## monoclinic Cd3Zn5S5Se3 (space group #8)
SevenNet-0 (machine-learned potential) results
volume: 23.6 Å3/atom

## orthorhombic LuGaSn (space group #74), under 3 GPa pressure
DFT-PBE results
volume: 22.1 Å3/atom

## hexagonal ZnGeN2 (space group #187)
DFT (LDA) results
volume: 12.4 Å3/atom
expt.: ZnGeN2 (Pna21): volume = 11.40 Å³/atom (diffraction)

## rhombohedral Mg2CdZn2O5 (space group #160), +1% uniaxial deformation along [11-20]
SevenNet-0+D3(BJ) (machine-learned potential) results
volume: 12.9 Å3/atom

## Fe2AlB2 MAB phase, -0.8% biaxial strain parallel to (001)
DFT-PBE results
volume: 9.1 Å3/atom
expt.: unstrained Fe2AlB2 (Cmmm): volume = 9.28 Å³/atom (diffraction)

## MnCo3 (space group P4/mmm), -2% biaxial strain in the (001) plane
DFT-PBEsol results
volume: 10.9 Å3/atom

## rhombohedral BiSb3SeTe5 (space group #160), -1% biaxial strain parallel to (0001)
PBE+D3(BJ) results
volume: 30.8 Å3/atom

## orthorhombic Sr2HfTiO6 (space group #25)
MACE-MPA-0 (machine-learned potential) results
volume: 13.4 Å3/atom

## cubic SiTi (space group #225)
DFT-r2SCAN results
volume: 16.5 Å3/atom

## monoclinic Hf2CN (space group #12)
PET-OMat-S (machine-learned potential) results
volume: 12.1 Å3/atom

## monoclinic ordered Sn0.5Ge0.5O2 (space group #14), -0.5% biaxial strain parallel to (001)
vdW-DF2 results
volume: 12.1 Å3/atom

## tetragonal ThSbTe (space group #129), -2% biaxial strain parallel to (100)
DFT-PBEsol results
volume: 28.4 Å3/atom